{"formula": "Ag2HgSiO4", "sg": "I-42m", "xc": "r2SCAN", "lowest zone-centre optic mode frequency (negative when imaginary) [cm-1]": -31.31}
{"formula": "tetragonal Sc2SrS4", "sg": "I422, tetragonal", "xc": "r2SCAN+D3(BJ)-ATM", "formation energy [eV per atom]": -2.1}
{"formula": "CsRbAlGaS4", "sg": "C2", "xc": "PBEsol", "formation energy [eV per atom]": -1.2}
{"formula": "orthorhombic Al2V", "sg": "Cmmm, orthorhombic", "xc": "HSE12s", "electronic density of states near the Fermi level (within about 0.2 eV) [states/eV per atom]": 0.350, "G_H [GPa]": 81.12, "Young's modulus E in the Hill approximation [GPa]": 202.8, "ν_H": 0.250, "longitudinal wave velocity of the polycrystalline aggregate [km/s]": 7.735, "polycrystalline transverse sound velocity [km/s]": 4.464}
{"formula": "rhombohedral Ga3InPAs3", "sg": "R3m, rhombohedral", "case": "ε_[1-100] = +2%, uniaxial", "xc": "CHGNet 0.3.0 (machine-learned potential)", "remark": "without LO-TO splitting", "ω_max(Γ) [cm-1]": 226}
{"formula": "rhombohedral AlIn4P5", "sg": "R3m, rhombohedral", "xc": "PBEsol", "second-order elastic constant C13 [GPa]": 39.83, "second-order elastic constant C33 [GPa]": 132.5, "second-order elastic constant C44 [GPa]": 30.02, "ν_H": 0.290, "empirical Vickers hardness estimate [GPa]": 5.177, "longitudinal wave velocity of the polycrystalline aggregate [km/s]": 5.149}
{"formula": "rhombohedral Al5W", "sg": "R32, rhombohedral", "xc": "PET-MAD-S 1.6 (machine-learned potential)", "lowest zone-centre optic mode frequency (negative when imaginary) [cm-1]": 154.8}
{"formula": "rhombohedral GeSb3", "sg": "R-3m, rhombohedral", "xc": "HISS", "lowest zone-centre optic mode frequency (negative when imaginary) [cm-1]": 51.07}
{"formula": "FrRb2TaO4", "sg": "I-42m", "case": "on the lattice of FrK2TaO4", "xc": "HISS", "computed electronic band gap [eV]": 5.8}
{"formula": "orthorhombic Zn2Hg3Te5", "sg": "Imm2, orthorhombic", "xc": "r2SCAN", "volume [Å³ per atom]": 33}
{"formula": "tetragonal Ga2LuGe2", "sg": "I4/mmm, tetragonal", "xc": "PET-OMAD-S (machine-learned potential)", "formation energy [eV per atom]": -0.2}
{"formula": "Al2NP", "sg": "P3m1", "case": "+0.5% biaxial strain in the (0001) plane", "xc": "vdW-DF2", "volume [Å³ per atom]": 16}
{"formula": "FeC2N2S2", "sg": "C2/m", "case": "+0.75% uniaxial strain along [100]", "xc": "rVV10", "remark": "not the ground state", "electronic density of states near the Fermi level (within about 0.2 eV) [states/eV per atom]": 0.400, "DOS spin polarization near E_F [%]": -93.34, "largest local magnetic moment (spin contribution) [Bohr magnetons]": 3.241, "energy relative to the unstrained structure [meV atom⁻¹]": 0.314, "uniaxial stress (+ tensile, − compressive) [GPa]": 0.789, "experimental value": "unstrained FeC2N2S2 (C2/m): ordered moment = 4.95 μB (for Fe, 10 K, neutron powder diffraction)"}
{"formula": "full-Heusler Ru2MnSb", "xc": "HSE06", "remark": "without LO-TO splitting", "ω_max(Γ) [cm-1]": 243}
{"formula": "FeTl3", "sg": "P42/mnm", "xc": "r2SCAN+rVV10", "net magnetization [μ_B/atom]": 0.7}
{"formula": "monoclinic AlMgSiN3", "sg": "P2_1, monoclinic", "xc": "HSEsol", "K_0 [GPa]": 201}
{"formula": "monoclinic SnCd4GeO8", "sg": "C2/m, monoclinic", "case": "+1.5% (010) biaxial strain, out-of-plane dimension fixed", "xc": "MACE-MPA-0 (machine-learned potential)", "remark": "without LO-TO splitting", "ω_max(Γ) [cm-1]": 573}
{"formula": "monoclinic ZnCd3Se3Te", "sg": "Pm, monoclinic", "case": "-2.4% (010) biaxial strain, out-of-plane dimension fixed", "xc": "optB88-vdW", "computed electronic band gap [eV]": 0.7}
{"formula": "tetragonal Sn2SrCa2O7", "sg": "I4/mmm, tetragonal", "xc": "HSE06", "computed lowest direct bandgap [eV]": 4.365}
{"formula": "rhombohedral BiSr2I", "sg": "R-3m, rhombohedral", "xc": "HISS", "computed electronic band gap [eV]": 1.8}
{"formula": "Ge2GaSbSe5", "sg": "R3m", "xc": "r2SCAN+rVV10", "electronic density of states near the Fermi level (within about 0.2 eV) [states/eV per atom]": 0.229}
{"formula": "tetragonal Ru2ZnB2", "sg": "P4/mbm, tetragonal", "case": "at the lattice parameters of MgRu2B2", "xc": "HSE06", "electronic density of states near the Fermi level (within about 0.2 eV) [states/eV per atom]": 0.234}
{"formula": "Ca3Se2Te", "sg": "P-3m1", "case": "at 1 GPa", "xc": "TASK", "computed lowest direct bandgap [eV]": 3.543}
{"formula": "tetragonal Li2Na2SSe", "sg": "P4mm, tetragonal", "xc": "PBEsol", "cell length a [angstrom]": 4.091, "unit-cell parameter c [angstrom]": 6.669, "mass per unit volume [g cm⁻³]": 2.542, "mean distance to the closest neighbouring atom [angstrom]": 2.619}